Simulation summary

Within PBEsol, Hf6 N2 O1 in P-31m, no. 162 (under an applied pressure of 5 GPa) is found to have a mean atomic volume of 15 Å³/atom.

Within MACE-MPA-0 (machine-learned potential), Mg6NiPtPd4 in I4/mmm (+0.8% uniaxial strain along [001]) (remark: doubtful: it relaxed to a cell whose proportions differ from the given one's by over 8%) is found to have a mean atomic volume of 16 Å³/atom.

Measurements on unstrained CaNb2O6 (Pbcn) find a volume of 12.41 Å³/atom (diffraction). Within HSEsol, CaNb2O6 in C2/m (-1% biaxial strain in the (001) plane) is found to have a mean atomic volume of 13 Å³/atom.

In1 Sb3 Se1 Te5 in R3m, no. 160 was studied in vdW-DF2, where its mean atomic volume equals 36 Å³/atom.

In the lab, Sn (Fd-3m) shows a volume of 34.19 Å³/atom (diffraction). α-Sn in Fd-3m was studied in GFN1-xTB (tight binding), where its mean atomic volume equals 34 Å³/atom.

As measured, HfO2 (P21/c) has a volume of 11.53 Å³/atom (diffraction). Within r2SCAN, tetragonal hafnium dioxide is found to have a mean atomic volume of 11 Å³/atom.

WPd3In2 in P4/mmm was studied in PET-OMat-S (machine-learned potential), where its mean atomic volume equals 17 Å³/atom.

Within r2SCAN+SOC, Hf1 Mg2 Pt3 in P4/mmm, no. 123 is found to have a mean atomic volume of 17 Å³/atom.

Within HSE06, Ag1 Pd2 Zn1 in Fm-3m, no. 225 (under an applied pressure of 12 GPa) is found to have a mean atomic volume of 14 Å³/atom.

SrScAgTe3 in Cmcm was studied in HSE06, where its mean atomic volume equals 29 Å³/atom.

Within PBEsol, ordered Ba0.5Sr0.5Zn2 in Imm2, no. 44 is found to have a mean atomic volume of 24 Å³/atom.

Within LDA, InGaTe2 in Cm is found to have a mean atomic volume of 28 Å³/atom.

ordered Cs1.5Rb0.5AuP in Pm, no. 6 (+3% isotropic strain within the (001) plane) was studied in optB88-vdW, where its mean atomic volume equals 34 Å³/atom.

Ni2 Ru1 W1 in I-4m2, no. 119 was studied in PET-OMat-S (machine-learned potential), where its mean atomic volume equals 13 Å³/atom.

Within MACE-MPA-0 (machine-learned potential), elpasolite Cs2KScCl6 in Fm-3m, no. 225 is found to have a mean atomic volume of 34 Å³/atom.

Within HSE12, FePtNi10 in C2/m is found to have a mean atomic volume of 12 Å³/atom.

Within HSEsol+SOC, Mo1 W5 in P-3m1, no. 164 is found to have a mean atomic volume of 16 Å³/atom.

Within r2SCAN+rVV10, ordered HgSn0.5Si0.5As2 in I-4, no. 82 is found to have a mean atomic volume of 26 Å³/atom.

Cu1 Mo2 in I4/mmm, no. 139 was studied in r2SCAN-L, where its mean atomic volume equals 15 Å³/atom.

monoclinic copper germanium sulphide in Cc, no. 9 was studied in HISS, where its mean atomic volume equals 18 Å³/atom.

Fe1 Ga1 Mn1 Ni1 in F-43m, no. 216 (under an applied pressure of 2.5 GPa) was studied in PBEsol, where its mean atomic volume equals 11 Å³/atom.

Within PET-MAD-S 1.6 (machine-learned potential), Ga1 Nb2 P1 in R-3m, no. 166 is found to have a mean atomic volume of 17 Å³/atom.

In experiments on unstrained Al5 C3 N1 (P63mc), the volume is 11.22 Å³/atom (diffraction). Al5 C3 N1 in P63mc, no. 186 (under uniaxial strain of -1% in the [11-20] direction) was studied in PBEsol, where its mean atomic volume equals 11 Å³/atom.

ordered Cs0.5Rb0.5ZnAs in P-3m1, no. 164 was studied in r2SCAN, where its mean atomic volume equals 30 Å³/atom.